Computed values

- intermetallic MnAuAl₄ (#97), +1.5% [001] uniaxial strain, lateral dimensions fixed: PBE average nearest-neighbor distance 2.641 Å, minimum distance from Mn to its nearest neighbors 2.621 Å, maximum first-shell Mn–neighbour separation r_max 2.651 Å
- cadmium iron oxide (CdFeO₂) (#123), pressurized to 4.5 GPa: PBEsol (remark: doubtful) unit-cell parameter c 3.035 Å
- ZnFeNiO4 (Imma): optB88-vdW net magnetization 0.00 μB/atom
- holmium arsenide (HoAs) (#225), -3% isotropic strain within the (110) plane: PET-OMat-S (machine-learned potential) (remark: not the ground state) volume per atom 23.3 Å3/atom; vs expt.: unstrained HoAs (Fm-3m): volume 24.02 Å³/atom (diffraction)
- AlB₂N₆Sc₃ (#38): rev-vdW-DF2 ρ 3.257 g/cc, average nearest-neighbor distance 1.800 Å, a-axis length 4.553 Å, unit-cell parameter b 3.103 Å, unit-cell parameter c 19.30 Å, average nearest-neighbor distance at the 3-coordinate Sc site 1.981 Å
- cesium potassium indium iodide (Cs₂KInI₆) (#225), +1.2% isotropic strain within the (001) plane: r²SCAN (remark: doubtful) harmonic mean of the directional hole effective masses 1.258 m_e
- Hf2ZrTaO8 (Pmm2), -0.5% biaxial strain in the (001) plane: PBE E_strain 1.130 meV per atom, average in-plane stress (tensile positive) -2.864 GPa
- intermetallic Sr₃Hg₂ (#127): PBE E_form -0.45 eV per atom
- Ga₄N₃Sb (#156): PET-OMat-S (machine-learned potential) volume per atom 16.9 Å3/atom
- vanadium chloride (VCl₂) (#12): r²SCAN+rVV10 volume per atom 21.1 Å3/atom
- hafnium zirconium molybdenum nitride (HfZrMo₂N₄) (#187), +1% isotropic strain within the (0001) plane: PET-OMat-S (machine-learned potential) E_strain 3.828 meV per atom, average in-plane stress (tensile positive) 5.476 GPa
- intermetallic AgIn (#164), +3% isotropic strain within the (0001) plane: PBEsol (remark: doubtful: the k-mesh, or the interpolation on it, may be too coarse) N(E) within ~0.2 eV of EF 0.351 states/eV per atom, average band velocity magnitude at EF 9.625 10⁵ m/s
- indium aluminum phosphide (InAlP₂) (#115), +2.4% [001] uniaxial strain: PBEsol E_strain 2.771 meV per atom, uniaxial normal stress (compression negative) 1.687 GPa
- tungsten hafnium sulfide (WHfS₄) (#187): rVV10 E_form -1.11 eV per atom
- cesium bismuth oxide (CsBiO₃) (#221), -1.6% [001] uniaxial strain: LDA volume per atom 16.2 Å3/atom
- scandium aluminum nitride (ScAlN₂) (#123): PBE E_form -1.61 eV per atom